Li3Sc3Ge2As (space group P-62m) | DFT (PBEsol) | cell volume per atom: 16.9 A^3/atom
ZrNi2P2 (space group I4/mmm) | r2SCAN meta-GGA | total magnetic moment per atom: 0.00 μ_B/atom
YScCl3 (space group C2/m) | r²SCAN+rVV10 | mass density: 3.29 g/cm^3 | formation energy ΔEcp relative to the most competing phases: -5 meV atom⁻¹ | cohesive energy Ec: 4.66 eV atom⁻¹
Na5BiMo4O16 (space group I4_1/a) | r2SCAN meta-GGA | cell volume per atom: 14.5 A^3/atom
half-Heusler YNiBi | r2SCAN meta-GGA | cell volume per atom: 22.4 A^3/atom
tetragonal Mo2B (space group I4/mcm) | r2SCAN meta-GGA | cell volume per atom: 12.2 A^3/atom; vs experimental value: volume = 12.15 Å³/atom (diffraction)
CoSe2Cl2 (space group P2/m) | r²SCAN+rVV10 | total magnetic moment per atom: 0.00 μ_B/atom
BaIn2 (space group Imma) | r2SCAN meta-GGA | mass density: 6.23 g/cm^3 | formation energy ΔEcp relative to the most competing phases: -74 meV atom⁻¹ | cohesive energy Ec: 2.93 eV atom⁻¹ | DOS at EF: 0.19 per eV per atom